DFT results

r2SCAN+U gives Ba2CoSi2O7 in P-421m a maximum local moment m_max of 2.54 Bohr magnetons, a saturation magnetization of 0.00 T and an energy of the lowest non-ferromagnetic order relative to the ferromagnetic state of -3 meV per magnetic atom. G₀W₀@r2SCAN (with r2SCAN's spin-orbit coupling added) predicts that CaLa2Se4 in I-42d has a calculated lowest direct G₀W₀ quasiparticle gap including SOC of 2.99 eV and a calculated difference between the direct and fundamental band gaps (G0W0+SOC) of 0.00 eV. r2SCAN meta-GGA predicts that orthorhombic FeAg₂GeSe₄ in Pmn2₁ has a magnetic moment per atom of 0.00 μ_B/atom. Boltzmann transport at a constant relaxation time (r2SCAN's bands fitted to HSE06's, with spin-orbit coupling) predicts that tetragonal CuBS₂ in I-42d (temperature: 300, bands: hse06, doping: 19) has a Seebeck coefficient at 300 K and a hole concentration of 10¹⁹ cm⁻³ in the constant relaxation time approximation of 318 μV K⁻¹, a transport effective mass at a hole density of 10¹⁹ cm⁻³ and 300 K of 0.91 m₀, a Nv*K* (p-type, 10¹⁹ cm⁻³, 300 K) of 1.5, a maximum p-type power factor at 300 K (τ = 10 fs) of 31.4 μW/(cm K²), a doping-optimized p-type power factor along the most favorable axis at 300 K for a 10 fs scattering time of 35.9 μW/(cm K²) and a thermoelectric power factor (PF) anisotropy ratio, best/worst axis, with hole doping optimised for the best axis (T = 300 K) of 1.6. r2SCAN meta-GGA gives trigonal Mn₂TmO₆ in P-31m (remark: 4f moments left out) a maximum local moment m_max of 2.30 Bohr magnetons, a saturation magnetization of 0.60 T, an absolute DOS spin polarization at EF of 100 % and an energy of the lowest non-ferromagnetic order relative to the ferromagnetic state of 18 meV per magnetic atom. r2SCAN+rVV10 predicts that monoclinic ThTlF₅ in P2₁/c has a calculated density of 7.91 g/cm³, an E_hull (compound itself excluded from the hull) of -8 meV/atom and an E_coh of 5.67 eV per atom. r2SCAN meta-GGA predicts that cubic InHgCu₄ in F-43m has a magnetic moment per atom of 0.00 μ_B/atom. r2SCAN, from the Fermi surface predicts that hexagonal SnTi₂N in P6₃/mmc has a direction-averaged plasma frequency of 5.05 eV. r2SCAN+rVV10 predicts that monoclinic Al₂InAs₃ in Cc has a calculated density of 4.48 g/cm³, an E_hull (compound itself excluded from the hull) of 3 meV/atom and an E_coh of 3.74 eV per atom. r2SCAN+rVV10 gives Nd3SbO3 in C2/m a calculated density of 6.89 g/cm³ and an E_hull (compound itself excluded from the hull) of 21 meV/atom. r2SCAN meta-GGA gives monoclinic CrBaF₇ in P2₁/c (remark: the magnetic order is undecided) a magnetic moment per atom of 0.11 μ_B/atom. time-dependent r2SCAN predicts that CaRu2SiC in Cmcm has an energy of the dominant peak in the electron energy-loss spectrum from time-dependent DFT of 19.5 eV. r2SCAN meta-GGA gives the (021) face of α-PbO2-type zinc fluoride a surface energy per unit area of 0.66 J/m². HSE06 hybrid DFT predicts that orthorhombic CdLuCsTe₃ in Cmcm has a calculated electronic band gap of 2.19 eV. GGA-PBEsol predicts that TbTe in Fm-3m has a cell volume per atom of 28.2 A^3/atom. In experiments on it, the volume is 28.51 Å³/atom (diffraction). isotropic Eliashberg theory in r2SCAN predicts that Ho3GeSe2 in Immm has a superconducting critical temperature Tc (isotropic Migdal–Eliashberg, r2SCAN, with any spin–orbit coupling correction) of 0.0 K. r2SCAN meta-GGA predicts that the (212) face of orthorhombic Ga₃RhSc in Pnma has a surface energy per unit area of 1.26 J/m². r2SCAN meta-GGA gives triclinic ZrLu₂O₅ in P-1 a magnetic moment per atom of 0.00 μ_B/atom. r2SCAN meta-GGA gives YPd3S4 in Pm-3n a shear modulus μ of 29 GPa and a modulus of elasticity in tension of 79 GPa. r2SCAN+U predicts that triclinic GeV₂O₆ in P-1 has a bulk modulus B of 153 GPa. GGA-PBEsol gives the (010) face of orthorhombic Sr₅Li₆ in Cmmm a surface energy per unit area of 0.41 J/m². HSE06 hybrid DFT predicts that monoclinic SnHgCu₂SeS₃ in Cm has a cell volume per atom of 22.4 A^3/atom. PBE0 gives orthorhombic inverse perovskite Sr₃SiO a cell volume per atom of 25.6 A^3/atom. Measurements on it find a volume of 25.54 Å³/atom (diffraction). HSE06 with spin-orbit coupling gives orthorhombic bismuth tungstate in Aea2 an Eg,dir − Eg (HSE06+SOC) of 0.00 eV and a SOC-induced band gap narrowing (HSE06) of 0.04 eV.